AgNi₃Fe₂O₄(BO₃)₂ (space group Pbam, no. 55) was studied in r2SCAN+U, where its atomic volume equals 9.8 Å³ per atom. Within DFT (r2SCAN), BaSn2 (space group P-3m1) is found to have an atomic volume of 35.9 Å³ per atom. Experimentally, it has a volume of 34.65 Å³/atom (293 K, diffraction). Bi3S5 (space group C2/m) was studied in r2SCAN+rVV10, where its atomic volume equals 24.8 Å³ per atom. PdSc₂O₄ (space group Cmce, no. 64) was studied in DFT (r2SCAN), where its atomic volume equals 12.2 Å³ per atom. LaRhB (space group P213) was studied in DFT (r2SCAN), where its atomic volume equals 17.8 Å³ per atom. LaThMnCuP₂O₂ (space group P4/nmm, no. 129) was studied in DFT (r2SCAN), where its atomic volume equals 16.8 Å³ per atom. Within r2SCAN+U, MnTiIrO₆ (space group Pna2₁, no. 33) is found to have an atomic volume of 10.1 Å³ per atom. Within HSE06+D3, Sc2VTe5 (space group C2/m) is found to have an atomic volume of 26.3 Å³ per atom.